formula; space group; system; theory; remark; result; experiment
Mg2GeSiP4; I-4; -; DFT-PBEsol; -; heat of formation -0.36 eV atom⁻¹; -
Ba2SrSO6; Fm-3m; at 1.5 GPa; DFT (r2SCAN); -; static dielectric constant ε_0 14.8; -
CdHgZn3S5; Imm2; -; DFT (r2SCAN); -; volume per atom 21.8 Å^3/atom; -
Li2MgCdAs2; P-4m2; -; AFQMC; -; E_coh 2.701 eV atom⁻¹; -
HfV3P2; I4mm; -; HSE12s; -; calculated E_gap 0.00 eV; -
Ti3Cu4; I4/mmm; -; DFT-PBEsol; -; volume per atom 13.4 Å^3/atom; volume 13.86 Å³/atom (diffraction)
KAgAl2S4; I-42m; -; SevenNet-0 (machine-learned potential); -; heat of formation -0.93 eV atom⁻¹; -
tantalum(IV) selenide; R-3m; +2% biaxial strain in the (0001) plane; r²SCAN+D3(BJ); -; "unit-cell edge length a 3.549 Å; cell parameter along the c axis 19.07 Å; D_calc 8.119 g/cc; average nearest-neighbor distance ⟨d_NN⟩ 2.602 Å; distance from selenium to the closest atom in its first coordination shell 2.602 Å; longest center-to-vertex distance in the Se coordination polyhedron 2.602 Å"; "unstrained TaSe2 (3R, R-3m): a = 3.428, c = 19.1 Å (phase reported at Ta excess x 0.03-0.25); unstrained TaSe2 (CdCl2 type, R-3m): density 8.593 g/cm³ (powder, X-ray density)"
Pt6CdAg3; Pm; +0.75% biaxial strain in the (010) plane; mBEEF; -; DOS near E_F (about ±0.2 eV) 0.604 states/eV per atom; -
AgTlTe; Pnma; -0.8% biaxial strain in the (001) plane; DFT (r2SCAN); without LO-TO splitting; top zone-centre optical mode 128 cm-1; -
Li2CdSiSe4; I-4; -2.4% uniaxial strain along [100]; PET-OMat-S (machine-learned potential); without LO-TO splitting; top zone-centre optical mode 400 cm-1; -
ZB indium(III) phosphide; -; +2% biaxial strain in the (110) plane; DFT (LDA); -; "strain-induced change in total energy 8.345 meV/atom; mean in-plane stress σ_∥ (positive = tensile) 2.639 GPa"; -